First-principles data

Q: What does mBJ give for HfSiO4 in Cmmm (on the lattice of TiSiO4)?
A: The hole mass (harmonic mean over directions) is 1.880 m_e.

Task: estimate the r2SCAN result for Hf7Mo in P4/mmm.
Answer: density of states within about 0.2 eV of the Fermi level 1.398 states/eV per atom

Task: estimate the PBEsol result for Gd2AgZn in P4/mmm (under biaxial strain of +2% in the (001) plane).
Answer: density of states within about 0.2 eV of the Fermi level 0.868 states/eV per atom, mean Fermi velocity 2.974 10⁵ m/s, spin polarisation near the Fermi level -4.68 %, largest spin moment on one atom 7.133 μB, energy relative to the unstrained cell 4.533 meV/atom and mean in-plane stress, positive in tension 1.652 GPa

Q: What does PBEsol give for MoRu4Al3 in Cmmm?
A: The volume is 13.5 Å³/atom.

Task: estimate the PBEsol result for La2ZnSi in P4/mmm.
Answer: volume 24.5 Å³/atom

Task: estimate the Stillinger-Weber (force field) result for Zn3SSeTe in Imm2 (-1.5% strain applied along the [010] axis).
Answer: energy relative to the unstrained cell 1.815 meV/atom and uniaxial stress, positive in tension -1.630 GPa

Task: estimate the r2SCAN result for TaNbPd in P4/nmm (under biaxial strain of -3% in the (001) plane).
Answer: strain normal to the (001) plane 3.628 %

Q: What does HSE06 give for W2MoCo3 in Pmm2 (under biaxial strain of -2.4% in the (010) plane) (remark: doubtful: the k-mesh, or the interpolation on it, may be too coarse)?
A: The density of states within about 0.2 eV of the Fermi level is 0.618 states/eV per atom.

Q: What does PBEsol give for caesium hexafluoroosmate(V) in R-3m (+1% strain applied along the [1-100] axis)?
A: The net moment is 0.38 μB/atom.

Task: estimate the r2SCAN result for NaCuMnSe2 in Cm (under biaxial strain of +1.6% in the (001) plane).
Answer: volume 21.1 Å³/atom

Q: What does rev-vdW-DF2 give for 1T-VSeS in P3m1?
A: The bulk modulus is 47 GPa.

Task: estimate the PBEsol result for Sn4Ge2Se3Te3 in P2/m (under an applied pressure of 2 GPa).
Answer: volume 25.9 Å³/atom

Q: What does vdW-DF-cx give for TiO2 in R3m?
A: The theoretical band gap is 0.52 eV.
When TiO2 (anatase, I41/amd) is measured, the band gap is 3.2 eV.

Task: estimate the HSE06 result for Al3SbAs2 in P-3m1 (P-3m1 order with 17% unlike pairs).
Answer: density of states within about 0.4 eV of the Fermi level 0.243 states/eV per atom

Task: estimate the LDA result for a 2D slab of stannic sulfide (+2% equibiaxial in-plane strain).
Answer: theoretical smallest direct gap 1.815 eV

Q: What does GW (G0W0@PBEsol) give for AuVF6 in R-3 (+3% strain applied along the [0001] axis)?
A: The theoretical band gap is 2.50 eV.

Task: estimate the PBEsol result for C54 titanium digermanide (uniaxial strain ∥ [010]: +3%, transverse dimensions constant).
Answer: density of states within about 0.2 eV of the Fermi level 0.373 states/eV per atom, energy relative to the unstrained cell 9.418 meV/atom and uniaxial stress, positive in tension 6.701 GPa

Q: What does r2SCAN give for PdCu in R-3m (at 9 GPa)?
A: The volume is 12.8 Å³/atom.
As measured, PdCu (Pm-3m) at ambient pressure has a volume of 13.34 Å³/atom (diffraction).

Q: What does HLE17 give for C6H7BrO3 in P1?
A: The mean electron mass is 2.92 m_e.

Q: What does revTPSS give for Ti2Si2MoC5 in P3m1 (P3m1 order with 12% unlike pairs) (remark: doubtful: it includes the strain energy of another functional's geometry)?
A: The energy of formation is 0.00 eV/atom.

Task: estimate the r2SCAN result for Li3Zn in Fm-3m.
Answer: energy of formation -0.07 eV/atom

Q: What does optB88-vdW give for C22H25Br2NO2S2Sn in P-1?
A: The theoretical band gap is 1.61 eV.

Q: What does TASK give for TiSnPtS6 in R3 (under biaxial strain of +1% in the (0001) plane)?
A: The mean electron mass is 1.39 m_e.

Task: estimate the rigid-ion Morse (force field) result for GeSi2O6 in C222 (under biaxial strain of +1.6% in the (001) plane).
Answer: energy relative to the unstrained cell 3.064 meV/atom and mean in-plane stress, positive in tension 2.049 GPa